Computed values

[r2SCAN+D3(BJ)] AlGa3P2As2 [Pmm2, orthorhombic]: computed band gap = 1.54 eV
[DFT (PBEsol)] AlBN2 [P-4m2], +2% biaxial strain in the (100) plane: computed band gap = 2.80 eV
[hybrid DFT (HSE06)] Al2InF9 [P4/mmm, tetragonal]: computed band gap = 6.98 eV
[PBE+D3] SnGeSi2O8 [Immm, orthorhombic], +1% strain applied along the [100] axis: computed band gap = 2.53 eV
[DFT (PBE)] Hg4SSe2Te [P3m1, trigonal]: computed band gap = 0.00 eV
[revPBE] GaIn4As5 [R3m, rhombohedral], external pressure of 1 GPa: computed band gap = 0.00 eV [lab value: In0.8Ga0.2As (alloy, zinc blende, F-43m): band gap 0.56 eV (film, 77 K, photoluminescence)]
[HSE06@PBE] BiTeCl [P63mc], +3% biaxial strain in the (0001) plane: computed band gap = 1.41 eV [lab value: unstrained BiTeCl (polar hexagonal layered, P63mc): band gap 0.7 eV (optical spectroscopy)]
[DFT-LDA] SiO2 [P6222], +4.5% uniaxial strain along [1-100]: computed band gap = 5.18 eV [lab value: unstrained SiO2 (quartz, P3121): band gap 9.0 eV (approximate)]
[GW (G0W0@PBEsol)] AlInO3 [P63/mmc, hexagonal], using the InGaO3 cell parameters: computed band gap = 3.51 eV
[DFT (r2SCAN)] HfS2 [P-3m1, trigonal], using the HfSe2 cell parameters: computed band gap = 1.61 eV [lab value: unstrained HfS2 (P-3m1): band gap 1.96 eV]
[optB88-vdW] Rh2Th [P63/mmc, hexagonal]: computed band gap = 0.00 eV
[HSEsol] SnPbP2 [R3m, rhombohedral]: computed band gap = 1.38 eV
[DFT-LDA] AlGa2N3 [P3m1, trigonal], (0001) biaxial strain, ε = +1.5%: computed band gap = 2.44 eV [lab value: AlGa2N3 (alloy, P63mc): band gap 4.09 eV (film, photoluminescence peak)]
[PBE0@PBE] Pb2TeSeO6 [Pm]: computed band gap = 4.31 eV
[DFT (PBE)] MoPb2 [P6422]: computed band gap = 0.00 eV
[DFT-LDA] Ga2InSb2As [P3m1, trigonal], external pressure of 6 GPa: computed band gap = 0.27 eV